Simulation summary

We ran revPBE on full-Heusler Co2SiTi and found that its ΔE_f is -0.64 eV/atom. Experiment gives it a formation enthalpy of -245 kJ/mol (give or take 0.018, at 298 K, by direct synthesis calorimetry). We ran r2SCAN+rVV10 on HgCr2S4 (space group Fd-3m) (remark: without LO-TO splitting) and found that its ω_max(Γ) is 389 1/cm. We ran HSE06+D3 on otavite (CCdO3) (space group No. 167) and found that its single-crystal elastic constant C33 is 108 GPa, its single-crystal elastic constant C44 is 37.5 GPa and its single-crystal elastic constant C66 is 48.7 GPa. When zinc-blende AlP (space group F-43m) is calculated with PET-OMAD, harmonic, on a structure that the potential relaxed and DFT didn't, the long-wavelength transverse optical (TO) phonon frequency is 431 1/cm. When AlP (F-43m) is measured, the zone-centre TO phonon is 439.4 cm⁻¹ (zincblende, single crystal). When tetragonal BaCuFS (space group No. 129) (with r2SCAN cell and atomic positions) is calculated with HISS, the theoretical energy gap is 3.21 eV. Experimentally, it has a band gap of 3.2 eV (P4/nmm, 298 K, bulk, undoped). When PdCrO2 (space group R-3m) is calculated with PBE+D3, Reuss's bound, as under hydrostatic pressure, the bulk modulus B_0 is 160 GPa. We ran PBEsol, harmonic, on the crystal relaxed again in that on YAG (Y3Al5O12) (space group Ia-3d) and found that its highest phonon frequency as q → 0 including the nonanalytic term is 847 1/cm. We ran AM05 on CsCl-type LuPd and found that its lattice parameter along the a axis is 3.396 Å. In experiments on LuPd (Pm-3m), a = 3.422 Å (diffraction). When rhombohedral Cr2O3 (space group No. 167) is calculated with B3LYP, the theoretical energy gap is 4.60 eV. Experiment gives Cr2O3 (R-3c) a band gap of 3.5 eV (eskolaite). We ran HSE06+D3 on cubic InPd2Ti (space group No. 225) and found that its site-resolved spin magnetic moment of Ti is 0.49 μ_B. When hexagonal Cl3Zr (space group No. 193) is calculated with PET-OMat (a learned potential that was trained on PBE), at its own relaxed structure and not DFT's, the average volume per atom is 33.0 Å^3/atom. In the lab, Cl3Zr (C2/m) shows a volume of 40.84 Å³/atom (diffraction). When triclinic B4Be4Na2O11 (space group No. 1) is calculated with SCAN, the average volume per atom is 9.5 Å^3/atom. When monoclinic LiO8W2Yb (space group No. 13) (HSE06+D3-optimized structure) is calculated with HSE06 (remark: of the electrons alone, at long wavelengths), the RI is 1.99 and the refractive index anisotropy (Δn) is 0.0803. We ran optB86b-vdW on cubic CdS (space group No. 216) and found that its bulk modulus B_0 is 59 GPa. In experiments on CdS (wurtzite, P63mc), the bulk modulus is 62 GPa (298 K). When cubic Ni3Si (space group No. 221) is calculated with BEEF-vdW, the average volume per atom is 10.9 Å^3/atom. When tetragonal OSTh (space group No. 129) (with r2SCAN cell and atomic positions) is calculated with HSE06 with spin-orbit coupling, the theoretical energy gap is 1.91 eV. Measurements on OSTh (P4/nmm) find a band gap of 2.22 eV (single crystal, single-crystal optical absorption). We ran r2SCAN+D4 on perovskite F3KZn (space group No. 221) and found that its ΔE_f is -2.85 eV/atom. When monoclinic CdCuO6Se2 (space group No. 14) (with r2SCAN cell and atomic positions) is calculated with LC-ωPBE, the theoretical energy gap is 9.23 eV. We ran MS2 on tetragonal HoO4P (space group No. 141) and found that its average volume per atom is 11.7 Å^3/atom. In experiments on it, the volume is 11.86 Å³/atom (diffraction). We ran PBE0 on η-Ni3Ti (space group No. 194) and found that its ΔE_f is -0.42 eV/atom. Measurements on Ni3Ti (P63/mmc) find a formation enthalpy of -140 kJ/mol (D024). When AlVTe2O8 (space group P21/c) is calculated with r2SCANh, the theoretical minimum direct energy gap is 3.92 eV. When AlVTe2O8 (P21/c) is measured, the band gap is 2.9 eV (UV-vis diffuse reflectance). We ran vdW-DF3-opt2 on type-I clathrate Ba4Cu3Ge20 and found that its average volume per atom is 22.7 Å^3/atom. In experiments on Ba4Cu3Ge20 (Pm-3n), the volume is 22.53 Å³/atom (diffraction). We ran optB86b-vdW on α-Sn (space group Fd-3m) and found that its single-crystal elastic constant C33 is 57.9 GPa, its single-crystal elastic constant C44 is 26.2 GPa and its single-crystal elastic constant C66 is 26.2 GPa. Measurements on it find a C44 of 32 GPa (inelastic neutron scattering data). We ran LAK on orthorhombic Cs2Ge3Te8Zn (space group No. 19) and found that its lattice parameter along the a axis is 8.395 Å, its lattice parameter b is 13.817 Å and its unit-cell edge length c is 19.412 Å. Experimentally, it has a = 8.134, b = 13.114, c = 18.826 Å (293 K, diffraction, on the paper's own axes).